First-principles data

crystal; space group; functional; volume [Å3/atom]; measured
Li10PNCl4; Pm; MACE-MPA-0 (machine-learned potential); 16.3; -
BaNbMnAs2; I-4m2; PET-OMat-S (machine-learned potential); 23.0; -
silver niobium oxide (AgNbO3); No. 167; DFT (PBEsol); 12.9; AgNbO3 (Pbcm): volume 12.15 Å³/atom (292 K, diffraction)
Ni1 Pt1 Si2; No. 26; SevenNet-l3i5 (machine-learned potential); 13.7; -
CCOC (Ca2CuO2Cl2); No. 139; MACE-MPA-0 (machine-learned potential); 16.9; volume 15.99 Å³/atom (diffraction)
In4 N12 Sc7 Y1; No. 107; r2SCAN+rVV10; 12.0; -
Al1 N4 Sc2 Y1; No. 160; DFT (PBE); 11.5; -
I4 S1 Sb4 Se3; No. 6; PET-MAD-S 1.6+D3(BJ) (machine-learned potential); 31.5; -
manganese distannide (MnSn2); No. 140; CHGNet 0.3.0 (machine-learned potential); 19.8; volume 20.13 Å³/atom (diffraction)
titanium orthosilicate (TiSiO4); No. 44; rigid-ion Morse (force field); 20.8; -
O6 Sr2 Ti1 Zr1; No. 38; DFT (r2SCAN); 13.3; -
TiAl2; Cmmm; DFT (PBEsol); 15.6; volume 16.09 Å³/atom (diffraction)